orthorhombic NiSi (space group Pmmn), [010], [100] shear strain component = +1.5%; BEEF-vdW (remark: without LO-TO splitting); highest Γ-point phonon frequency 402 cm⁻¹ [experimental value: NiSi (Pnma): highest zone-centre phonon = 398 cm⁻¹ (film, Raman scattering at room temperature)]
monoclinic LuTaO$_4$ (space group P2/c); r2SCAN+D3(BJ); heat of formation -3.6 eV/atom
hexagonal ScTiB$_4$ (space group P6/mmm), m/n superlattice, m = 1, n = 1; r2SCAN+D3(BJ)-ATM; volume per atom 9 Å^3/atom
rhombohedral Ti$_2$Pt$_2$GeSi (space group R3m); rSCAN; electron effective mass 0.57 m0
orthorhombic Y$_2$S$_2$Se (space group Immm); PET-OMAD-S (machine-learned potential); bulk modulus K 53 GPa
hexagonal YRuAl (space group P$\bar{6}$2m); DFT (PBEsol); mass per unit volume 6.520 g/cm³; mean nearest-neighbour (NN) spacing 2.709 angstrom; avg. NN distance at the Ru site (9 neighbors) 2.778 angstrom
tetragonal CsAgCaH$_4$ (space group I4mm), at the lattice parameters of CsKCaH$_4$; DFT (PBEsol); mean nearest-neighbour (NN) spacing 2.228 angstrom; avg. NN distance at the Ag site (9 neighbors) 2.807 angstrom
tetragonal LiGaO$_2$ (space group I$\bar{4}$2d); PBEsol on HSE06 bands with spin–orbit coupling; directionally averaged electron mobility at room temperature 147.7 cm²/(V s); 300 K electron mobility parallel to the basal plane 145.5 cm²/(V s); electron mobility parallel to c at room temperature 152.3 cm²/(V s)
2H-WSe$_2$ (space group P6$_3$/mmc), [11$\bar{2}$0], [0001] shear strain component = +1.8%; HSE12; theoretical smallest direct gap 2.089 eV [experimental value: unstrained WSe2 (2H, P63/mmc): smallest direct gap = 1.73 eV]
monoclinic Ca$_4$LaYN$_4$ (space group P2/m); DFT (PBEsol); near-Fermi-level density of states (DOS, window half-width ≈ 0.4 eV) 0.198 states/eV per atom; Voigt–Reuss–Hill shear modulus 18.88 GPa; Hill-averaged Young's modulus 50.53 GPa; max. Γ phonon freq. (computed cell) 518.1 cm⁻¹; mixing enthalpy with respect to R$\bar{3}$m Ca$_2$LaN$_2$ and R$\bar{3}$m Ca$_2$YN$_2$ 15.04 meV/atom; ν$_{VRH}$ 0.338
monoclinic ScInAl$_2$N$_4$ (space group P2/m); DFT (PBEsol); heat of formation -1.1 eV/atom
trigonal InGaBP$_3$ (space group P3m1), (0001) in-plane biaxial strain of +0.5%; MACE-MPA-0 (machine-learned potential); volume per atom 20 Å^3/atom